[r²SCAN] monoclinic Rh₄Sn₃As [Pm]: atomic volume = 17.8 Å3/atom
[r²SCAN] trigonal SrVTeO₆ [P3̄1c]: atomic volume = 13.7 Å3/atom
[r²SCAN] tetragonal ErPaV₂O₈ [I4̄]: atomic volume = 11.7 Å3/atom
[r²SCAN] monoclinic Ta₈Nb₂Au [C2/m]: atomic volume = 17.9 Å3/atom
[r²SCAN] tetragonal CaPdPtGa₂ [I4̄m2]: atomic volume = 18.6 Å3/atom
[r²SCAN+U+rVV10] triclinic AuTiF₆ [P1̄]: atomic volume = 13.6 Å3/atom
[r²SCAN] EuHo2S4 [Pnma]: atomic volume = 23.7 Å3/atom
[r²SCAN] K3Sb4O10(BO3) [P-1]: atomic volume = 14.3 Å3/atom [measured: volume = 14.25 Å³/atom (diffraction)]
[r²SCAN] Rh2FeGa [P4/mmm]: atomic volume = 13.3 Å3/atom
[r²SCAN] orthorhombic Cu₂PtGa [Pmmn]: atomic volume = 13.1 Å3/atom
[r²SCAN+rVV10] C9H9N5O3 [Cc]: atomic volume = 9.7 Å3/atom
[r²SCAN] rhombohedral Na₄Cr₃USe₈ [R3̄m]: atomic volume = 22.4 Å3/atom